Simulation summary

CaCu5-type LaCo5, +0.5% uniaxial strain along [1-100] / PBEsol / unit-cell edge length a 4.961 Å / lattice constant c 3.932 Å / mass density 8.626 g/cc / mean nearest-neighbour distance 2.500 Å / shortest Co nearest-neighbour distance 2.426 Å / maximum first-shell Co–neighbour separation r_max 2.480 Å; vs measured: unstrained LaCo5 (CaCu5 type, P6/mmm): density = 7.983 g/cm³ (X-ray density); unstrained LaCo5 (P6/mmm): a = 5.12, c = 3.98 Å
ZrMoCN (P3m1) / r²SCAN / unit-cell edge length a 3.099 Å / lattice constant c 5.630 Å / mass density 7.559 g/cc / mean nearest-neighbour distance 2.230 Å / shortest C nearest-neighbour distance 2.179 Å / maximum first-shell C–neighbour separation r_max 2.372 Å
Al2InGaO6 (P-3m1, #164), +0.8% biaxial strain in the (0001) plane / PBE / unit-cell edge length a 3.218 Å / lattice constant c 11.89 Å / mass density 5.207 g/cc / mean nearest-neighbour distance 1.938 Å / shortest Ga nearest-neighbour distance 2.094 Å / maximum first-shell Ga–neighbour separation r_max 2.094 Å
MAX-phase Ti2AlN, -1.6% biaxial strain in the (0001) plane / PBE / unit-cell edge length a 2.947 Å / lattice constant c 13.77 Å / mass density 4.384 g/cc / mean nearest-neighbour distance 2.260 Å / shortest N nearest-neighbour distance 2.070 Å / maximum first-shell N–neighbour separation r_max 2.070 Å; vs measured: unstrained Ti2AlN (P63/mmc): a = 2.989, c = 13.614 Å (powder), density = 4.3 g/cm³
LaTiNO2 (Imma, #74) / PBEsol / unit-cell edge length a 5.486 Å / b-axis length 7.908 Å / lattice constant c 5.555 Å / mass density 6.416 g/cc / mean nearest-neighbour distance 2.069 Å / d_min(Ti–any atom) 1.972 Å
rutile NbO2 / PBE / unit-cell edge length a 4.964 Å / lattice constant c 2.917 Å / mass density 5.770 g/cc / mean nearest-neighbour distance 2.031 Å; vs measured: a = 4.846, c = 3.031 Å (rutile, high-temperature form), density = 5.9 g/cm³ (rutile type)
SnSi2GeO8 (P1, #1) / r²SCAN / unit-cell edge length a 5.005 Å / b-axis length 5.021 Å / lattice constant c 7.236 Å / mass density 3.429 g/cc / mean nearest-neighbour distance 1.675 Å / shortest Sn nearest-neighbour distance 1.934 Å
TiCrC2 (R-3m, #166), -2.4% uniaxial strain along [0001] / PBEsol / unit-cell edge length a 2.947 Å / lattice constant c 14.08 Å / mass density 5.827 g/cc / mean nearest-neighbour distance 2.050 Å / shortest Ti nearest-neighbour distance 2.104 Å / maximum first-shell Ti–neighbour separation r_max 2.104 Å
PdNi3GeSi3 (Pm, #6) / PBEsol / unit-cell edge length a 5.259 Å / b-axis length 3.410 Å / lattice constant c 5.731 Å / mass density 7.101 g/cc / mean nearest-neighbour distance 2.316 Å / β angle of the conventional unit cell 90.34 degrees
Pb3Fe2CrO8 (P21, #4) / PBE+U / unit-cell edge length a 5.713 Å / b-axis length 5.692 Å / lattice constant c 11.85 Å / β angle of the conventional unit cell 90.30 degrees
YScN2 (P4/mmm, #123) / PBE / unit-cell edge length a 3.349 Å / lattice constant c 4.722 Å / mass density 5.076 g/cc / mean nearest-neighbour distance 2.361 Å
marcasite-type RuAs2, at 8 GPa / PBEsol / unit-cell edge length a 5.370 Å / b-axis length 6.096 Å / lattice constant c 2.910 Å / mass density 8.750 g/cc / mean nearest-neighbour distance 2.401 Å / shortest Ru nearest-neighbour distance 2.401 Å; vs measured: RuAs2 (Pnnm): a = 5.428, b = 6.183, c = 2.969 Å (diffraction, on the paper's own axes); RuAs2 (loellingite, Pnnm) at ambient pressure: density = 8.364 g/cm³ (298 K)